Si5C4Ge (space group #8), boron-for-carbon substitution (site 3 of 4), substitution level 1/12 | r2SCAN | DOS within ~0.4 eV of E_F: 0.047 states/eV per atom
Ti2HfCN2 (space group P-3m1) | PBEsol | DOS within ~0.4 eV of E_F: 0.322 states/eV per atom
Si4Ge3Sn (space group #156), neutral tin vacancy, simulation box of 32 atoms | PBE | DOS within ~0.4 eV of E_F: 0.219 states/eV per atom
In4Se3S (space group Pm), sheet, 2 layers | HSE06@PBE (remark: doubtful) | CBM depth below vacuum: 4.26 eV
CdZnO2 (space group #123), neutral oxygen vacancy (next to 4 Cd and 2 Zn), 32 atoms per supercell, pure elements as reference | PBEsol | formation energy: 2.80 eV
GaInN2 (space group #156), neutral hydrogen in an interstitial position, 36 atoms per supercell, pure elements as reference | SevenNet-l3i5 (machine-learned potential) | formation energy: 0.32 eV
(0 1 0) MgSb2 surface (space group #11), thickness t = 10.1 Å | PET-MAD-S 1.6 (machine-learned potential) | specific surface energy: 0.38 J/m2
ScLaBiFeO6 (space group R3) | HSE06 (remark: not the ground state) | maximum spin magnetic moment on a single atom: 4.184 Bohr magnetons
CuAl4 (space group Immm), (001) surface, 14.0 Å film | PBEsol | specific surface energy: 1.05 J/m2
RuCuAl4 (space group I422), (100) surface, 6.0 Å film | PBE | specific surface energy: 1.62 J/m2
high-temperature tetragonal NbPO5 | PW91 | formation energy from the elements: -2.52 eV/atom
V2CN (space group P4/mmm), Ta substituting for V (next to 4 C and 2 N), 1 in 16 | SevenNet-0 (machine-learned potential) | substitution energy E_sub: -0.37 eV
Ga4Al2N3P3 (space group #156), neutral native phosphorus interstitial, simulation box of 36 atoms | PBEsol | maximum atomic displacement in the host lattice: 1.072 Å
SnSi5C6 (space group #156), neutral carbon-on-silicon antisite (site 4 of 5), 36 atoms per supercell, pure elements as reference | SCAN (remark: doubtful: it includes the strain energy of another functional's geometry) | formation energy: 4.59 eV
(1 1 1) vacancy-ordered double perovskite Cs2HfCl6 surface, thickness t = 11.9 Å | PBEsol | IP: 6.83 eV
Be6Te5S (space group #8) | PET-MAD-S 1.6 (machine-learned potential) | bulk modulus K: 61 GPa
TiTaSi4 (space group F222) | r2SCAN | DOS within ~0.2 eV of E_F: 0.242 states/eV per atom
HfSSe (space group #164) | r2SCAN+D3(BJ) | unit-cell edge length a: 3.682 Å | length of lattice vector c: 12.07 Å [lab value: a = 3.682 Å (CdI2 type)]
CaFeP2O7 (space group P-1), Ge substituting for P (site 1 of 2), 1 in 8 | PBEsol | substitution energy E_sub: 2.29 eV
BiSbSeTe2 (space group #12), ultrathin sheet, 3 ML | LDA | CBM depth below vacuum: 4.86 eV
(10-10) HfNb2Zr3C3N3 surface (space group #157), thickness t = 4.8 Å | r2SCAN (remark: doubtful: it includes the strain energy of another functional's geometry) | specific surface energy: 2.93 J/m2
Zn5SSe4 (space group R3m), (11-20) surface, 4.0 Å film | PET-OMat-S (machine-learned potential) | specific surface energy: 0.24 J/m2
NbVO5 (space group #9) | PBE | calculated widest gap in the density of states around E_F: 2.013 eV | calculated energy of the lowest unoccupied state relative to the highest occupied state: 2.013 eV
CuInSn2P4 (space group I-4), neutral Sn vacancy (site 1 of 2), 32-atom cell, from the pure elements | PET-OMat-S+D3(BJ) (machine-learned potential) | formation energy: 3.58 eV
zinc-blende ZnS (space group F-43m), (110) surface, 17.1 Å film | RPBE (remark: doubtful: it includes the strain energy of another functional's geometry) | specific surface energy: 0.28 J/m2
NbSnS3Se (space group #156), chlorine-for-sulfur substitution (site 1 of 3), 16.7% Cl substitution | r2SCAN+rVV10 | DOS within ~0.4 eV of E_F: 0.354 states/eV per atom
W3Mo (space group P2/m), neutral W vacancy (site 2 of 2), 32-atom cell | PBEsol | average nearest-neighbor outward relaxation at the defect site: -0.018 Å | maximum atomic displacement in the host lattice: 0.033 Å
SnF2 (space group P41212), (001) surface, 8.5 Å film | PBE | CBM depth below vacuum: 2.01 eV
alpha-cristobalite SiO2 (space group P41212), (100) surface, 7.6 Å film | PBE0@PBE | calculated E_g (direct): 8.285 eV [lab value: bulk SiO2 (P42/mnm): optical gap = 8.75 eV (single crystal, 290 K, optical absorption threshold)]
SrCu2Sb2 (space group P4/nmm), (100) surface, 9.0 Å film | optB88-vdW | DOS within ~0.2 eV of E_F: 0.425 states/eV per atom
Sn2SSe (space group #11), ultrathin sheet, 2 ML | rev-vdW-DF2 | average electron effective mass: 0.17 m_e
Sc2GaN3 (space group I4/mmm), (110) surface, 4.4 Å film | PET-OMAD-S (machine-learned potential) | specific surface energy: 1.09 J/m2